{"compound": "Ga2AlBN4", "space_group": "Pm", "method": "HSE06@PBE", "computed band gap [eV]": 4.0}
{"compound": "GeSi11", "space_group": "Cm", "system": "biaxial ε_∥ = +1.2%, (001) plane", "method": "HSE06@PBE", "computed band gap [eV]": 1.0}
{"compound": "Ca4CSI2", "space_group": "C2/m", "method": "revPBE", "computed band gap [eV]": 0.9}
{"compound": "BiBaLi", "space_group": "P-62m", "system": "+1% uniaxial strain parallel to [0001]", "method": "GGA-PBEsol", "computed band gap [eV]": 0.5}
{"compound": "Hf2SrBaO6", "space_group": "P4/mmm", "method": "RPBE", "computed band gap [eV]": 3.7}
{"compound": "InAgAsCl", "space_group": "P3m1", "system": "biaxial ε_∥ = -1%, (0001) plane", "method": "r²SCAN+rVV10", "computed band gap [eV]": 0.7}
{"compound": "arsenic pentachloride", "space_group": "P2_1/c", "method": "HSE06 hybrid DFT", "computed band gap [eV]": 2.8}
{"compound": "ordered SnS1.25Se0.75", "space_group": "P3m1", "system": "biaxial ε_∥ = +1%, (0001) plane", "method": "HSE03", "computed band gap [eV]": 0.8, "experiment": "unstrained SnS1.25Se0.75 (alloy, P-3m1): optical gap = 1.71 eV (300 K, piezoreflectance)"}
{"compound": "MoZrN2", "space_group": "P-3m1", "system": "biaxially strained by +3% in the (11-20) plane, cell otherwise fixed", "method": "GGA-PBEsol", "computed band gap [eV]": 0.0}
{"compound": "calcium hydride", "space_group": "P4/nmm", "system": "at 16 GPa", "method": "GW (G₀W₀@PBEsol)", "computed band gap [eV]": 4.4}
{"compound": "MgCd2STe2", "space_group": "Imm2", "system": "+1% biaxial strain in the (100) plane", "method": "GGA-PBE", "computed band gap [eV]": 0.8}
{"compound": "ordered W0.75Mo0.25Se2", "space_group": "P-6m2", "system": "constrained to the W3MoS8 lattice", "method": "rSCAN", "computed band gap [eV]": 0.7}